DFT results

Formula  Space group  Case  experiment  Functional  Remark  Result
hexagonal Re$_{2}$RuN  P$\bar{6}$m2, no. 187  -  -  r²SCAN  -  calculated VBM–CBM gap 0.00 eV
monoclinic Tl$_{2}$Cr$_{3}$O$_{12}$  C2/c, no. 15  -  Tl2Cr3O12 (Pbcn): volume = 14.35 Å³/atom (293 K, diffraction)  r²SCAN+U  -  cell volume per atom 12.5 Å3/atom
hexagonal Ta$_{3}$CdP$_{2}$S$_{2}$  P$\bar{6}$m2, no. 187  -  -  r²SCAN  -  bulk modulus B 92 GPa
cubic Ag$_{2}$Ta$_{2}$O$_{7}$  Fd$\bar{3}$m, no. 227  (111) surface  -  r²SCAN  -  surface formation energy 0.77 J m⁻²
monoclinic Cu$_{16}$Hg$_{8}$Si$_{7}$PoTe$_{32}$  Cm, no. 8  -  -  HSEsol  -  calculated VBM–CBM gap 0.37 eV
monoclinic W$_{2}$O$_{5}$  P2/m, no. 10  -  -  r²SCAN+U  -  mass per unit volume 7.89 g/cm3; energy relative to competing phases 46 meV per atom; density of states at the Fermi energy 0.13 per eV per atom
tetragonal LiMgBN$_{2}$  I$\bar{4}$m2, no. 119  start: r²SCAN  -  G₀W₀@r²SCAN  -  lowest direct QP gap from one-shot GW starting from r2SCAN 5.82 eV; energy of the minimum direct gap above E$_{g}$ in r²SCAN-based G₀W₀ 0.89 eV
monoclinic Ca$_{2}$Zr$_{3}$O$_{8}$  C2/m, no. 12  (001) surface  -  r²SCAN  -  H$_{2}$ adsorption energy ΔE$_{ads}$ in the molecular state from r2SCAN -0.09 eV
hexagonal Be$_{3}$TaN$_{3}$  P6$_{3}$/mmc, no. 194  (10$\bar{1}$0) surface  -  r²SCAN  -  surface formation energy 1.50 J m⁻²
orthorhombic Be$_{2}$TeSe  Pna2$_{1}$, no. 33  -  -  HSE06+D3  -  net magnetic moment μ 0.00 Bohr magnetons per atom
monoclinic Li$_{8}$Ca$_{5}$MgSi$_{4}$N$_{12}$  P2/m, no. 10  -  -  PBEsol ΔSCF, scaled to measurement  -  est. first 4f-to-5d transition energy of Ce(III) in absorption 1.73 eV
monoclinic Sc$_{7}$HfV$_{7}$O$_{28}$(CO$_{4}$)  Cm, no. 8  (22$\bar{1}$) surface  -  r²SCAN  -  surface formation energy 0.92 J m⁻²
tetragonal MoNi$_{4}$Cu$_{2}$Pb  I$\bar{4}$m2, no. 119  -  -  r²SCAN  -  G-modulus 35 GPa; Young's modulus of elasticity 95 GPa
HfCaNa₂Te₄  P2/m  -  -  r²SCAN  -  E$_{form}$ -1.28 eV/atom
TiP2  Pnma  (210) surface  -  r²SCAN  -  surface formation energy 1.10 J m⁻²
triclinic LiMg$_{5}$Nb$_{5}$O$_{17}$(SO$_{4}$)  P1, no. 1  spin-unpolarized  -  r²SCANh  -  cell volume per atom 12.5 Å3/atom
tetragonal BaSc$_{2}$In$_{2}$O  P4/mmm, no. 123  -  -  r²SCAN  -  bulk modulus B 65 GPa
rhombohedral CuTaO$_{3}$  R$\bar{3}$c, no. 167  -  -  r²SCAN+U  -  G-modulus 86 GPa; Young's modulus of elasticity 228 GPa
NbNi6Si  Pm-3m  (100) surface, no spin  -  r²SCAN  -  surface formation energy 2.40 J m⁻²
triclinic Hf$_{2}$SnO$_{5}$  P$\bar{1}$, no. 2  -  -  r²SCAN  -  cell volume per atom 13.2 Å3/atom
cubic YIr$_{3}$B  Pm$\bar{3}$m, no. 221  -  -  r²SCAN  -  G-modulus 115 GPa; Young's modulus of elasticity 297 GPa
NiZn3  P63/mmc  (10-10) surface, sites: 2  -  RPA, on RPBE's structures  relaxed again to a volume 8% larger than its try's  ΔE$_{ads}$ of CO at the RPA level -0.63 eV
trigonal Ir$_{5}$HgPb$_{2}$Sn$_{4}$  P$\bar{3}$m1, no. 164  (0001) surface, different surface termination  -  r²SCAN  -  work function Φ 3.72 eV
triclinic La$_{3}$GdW$_{6}$O$_{24}$  P1, no. 1  -  -  HSEsol  -  E$_{form}$ -2.72 eV/atom
cubic Li$_{3}$IrPd$_{4}$Cd$_{4}$In$_{4}$  P$\bar{4}$3m, no. 215  (110) surface  -  RPBE  relaxed again to a volume 8% larger than its try's  C adsorption energy (RPBE) 3.06 eV
orthorhombic MnTiO$_{4}$  Cmmm, no. 65  neutral vacant O site  -  r²SCAN  -  change in total supercell magnetisation on introducing a vacancy 2 μ_B
orthorhombic Ba$_{2}$CoSbO$_{6}$  Amm2, no. 38  -  -  r²SCAN+U  -  mass per unit volume 6.76 g/cm3; energy relative to competing phases 27 meV per atom
tetragonal Hg$_{2}$Cd$_{3}$SeS$_{4}$  I$\bar{4}$m2, no. 119  -  -  r²SCAN+rVV10  -  E$_{form}$ -0.55 eV/atom
triclinic Bi$_{3}$Sb$_{3}$F$_{22}$  P1, no. 1  -  -  HSE06  -  cell volume per atom 17.8 Å3/atom
rhombohedral In$_{2}$Ti$_{3}$Cl$_{8}$  R3m, no. 160  -  -  r²SCAN+rVV10  -  mass per unit volume 3.41 g/cm3; energy relative to competing phases 105 meV per atom; crystal binding energy relative to isolated atoms 3.91 eV/atom
Ru2ZnSi  Fm-3m  -  -  r²SCAN  -  E$_{form}$ -0.37 eV/atom
monoclinic Li$_{2}$In$_{2}$W$_{3}$TeO$_{16}$  P2, no. 3  neutral vacant O site  -  r²SCAN  -  change in total supercell magnetisation on introducing a vacancy 0.00 μ_B